Simulation summary

With r2SCAN meta-GGA, we obtain for rhombohedral MnCr2GeS6 in R3, rhombohedral (R3-type order, 100% pairs of dissimilar atoms) a largest spin moment on one atom of 4.325 μB.
With HSE06 hybrid DFT, we obtain for orthorhombic KNp2S6 in Immm, orthorhombic a largest spin moment on one atom of 3.253 μB.
With HSE06 hybrid DFT, we obtain for Ca2CoI6 in P-31m (at 1 GPa) a largest spin moment on one atom of 2.600 μB.
With DFT (PBEsol), we obtain for orthorhombic MnPb4 in Fmmm, orthorhombic (ε_biax = +2% in the (001) plane, all other strains zero) (remark: not the ground state) a largest spin moment on one atom of 3.488 μB, an energy relative to the unstrained cell of 7.428 meV/atom and a mean in-plane stress, positive in tension of 2.097 GPa.
Calculations on orthorhombic Cr2Se2ClI in Pmm2, orthorhombic ((001)-plane biaxial strain: +3%) with DFT-LDA yield a largest spin moment on one atom of 2.921 μB.
With PBEsol+SOC, we obtain for H4NiO2Br2 in C2/m a largest spin moment on one atom of 1.451 μB and a largest orbital moment on one atom, in size of 0.111 μB.
As measured, SrMnO3 (cubic, Pm-3m) has an ordered moment of 2.6 μB (for Mn, 77 K). Calculations on rhombohedral SrMnO3 in R-3c, rhombohedral (FM) with r2SCAN meta-GGA yield a largest spin moment on one atom of 2.629 μB.
As measured, FeO (Fm-3m) has an ordered moment of 4.03 μB (for Fe, for the composition Fe₀.₉₉O, at 8 K, by neutron diffraction, on a powder). Calculations on tetragonal FeO in I4/mmm, tetragonal with HSE03 (remark: not the ground state) yield a largest spin moment on one atom of 3.694 μB.